According to DFT-r2SCAN, cleavage through a sheet of Sn on Si sites in the (111) plane of CoSi2 in Fm-3m (fluorite-type structure, 2.05 Sn per nm² or 1 per 4 primitive cells of the plane, neutral cell, cut between atomic planes 1.53 Å apart, with Si outermost on both sides, with Sn on the relaxed surface after cleaving) has a work function (of the face with Sn) of 4.83 eV. Experiment gives the (211) surface of Nb (Im-3m) a work function of 4.45 eV ((211) face). According to DFT-r2SCAN, cubic Nb(2 1 1) in Im3̄m (2.86 × 9.34 Å² cell, 16.2 Å slab cleaved along a stepped path) (remark: r2SCAN probably overstates the clean faces' magnetism) has a work function of 4.11 eV. Measurements on Ni (Fm-3m) find a work function of 5.04 eV. According to LDA on rescaled PBEsol geometries, the (553) surface of Ni in Fm-3m (unreconstructed, vicinal to (111)) (remark: not checked against measurements) has a work function of 5.24 eV. At the DFT-r2SCAN level, cubic BeSe(1 1 1) in F4̄3m (relaxed 1×1 slab, thickness 20.9 Å, interlayer spacing at the cut 2.24 Å, one side Be-terminated and the other Se-terminated) (remark: may depend on the slab's thickness) shows a work function (on the side cut with Be outermost) of 2.89 eV and a work function (on the side cut with Se outermost) of 7.12 eV. When W (Im-3m) is measured, the work function is 4.55 eV (thermionic). According to LDA on rescaled PBEsol geometries, the (701) surface of W in Im-3m (unreconstructed, vicinal to (100)) (remark: not checked against measurements) has a work function of 4.39 eV. According to DFT-r2SCAN, hexagonal HfB₂(101̄0) in P6/mmm (AlB₂-type structure, 16.3 Å thick slab, stepped surface, 4.69 × 4.69 Å cell at 96°) (remark: r2SCAN probably overstates the clean faces' magnetism) has a work function (the lower of its 2 distinct values) of 5.14 eV and a work function (the higher of its 2 distinct values) of 5.24 eV. At the DFT-r2SCAN level, cleavage along a (0001) plane doped with Co at Ru sites in hexagonal Ru in P6₃/mmc (Γ_Co = 5.26 nm⁻² (1 per 3 primitive 2D cells), cell charge q = 0, cut between atomic planes spaced by 2.13 Å, post-cleavage state with Co on the geometry-optimized surface) shows a work function (of the face with Co) of 4.84 eV. According to r2SCAN+rVV10 on rescaled PBEsol geometries, the (0 1 1̄ 10) facet of hexagonal Co in P6₃/mmc (vicinal to (0001), no surface reconstruction) (remark: not checked against measurements) has a work function of 4.78 eV. According to DFT-PBEsol, the (4 3 1̄) facet of WSi₂ (C11b, vicinal (110) surface, unreconstructed, edge termination with the third lowest PBEsol energy at intermediate chemical potentials midway between the pure elements, Si-poor by 1 atom per period relative to crystal and terraces, least-coordinated atom W with 5 nearest neighbours) (remark: not checked against measurements) has a work function of 4.16 eV. Experimentally, TiB2 (P6/mmm) has a work function of 4.08 eV (extrapolated to 0 K from linear high-temperature dependence). At the DFT-r2SCAN level, hexagonal TiB₂(101̄0) in P6/mmm (stepped AlB₂-type slab, thickness 15.7 Å, lateral cell 3.02 × 6.45 Å) (remark: r2SCAN probably overstates the clean faces' magnetism) shows a work function of 3.49 eV. According to DFT-PBEsol, the (5 3 -1) surface of Ir in Fm-3m (unreconstructed, vicinal to (110)) (remark: not checked against measurements) has a work function of 5.13 eV. According to DFT-r2SCAN, cubic NbC(1 1 1) in Fm3̄m (15.5 Å thick slab, stepped cut, 6.34 × 6.34 Å surface cell, γ = 60°) (remark: r2SCAN probably overstates the clean faces' magnetism; may depend on the slab's thickness) has a work function (the lower of its 2 distinct values) of 4.73 eV. At the RPBE on rescaled PBEsol geometries level, NiSi₂(3 7 5) (CaF2 type, unreconstructed, vicinal of (111), intact Si-Ni-Si terrace layer, 2nd lowest-energy edge (PBEsol, midpoint μ), min. CN = 5 at Si, stoichiometric) (remark: not checked against measurements) shows a work function of 4.67 eV. At the RPBE on rescaled PBEsol geometries level, the (7 7 -1) surface of Rh in Fm-3m (unreconstructed, vicinal to (110)) (remark: not checked against measurements) shows a work function of 4.48 eV.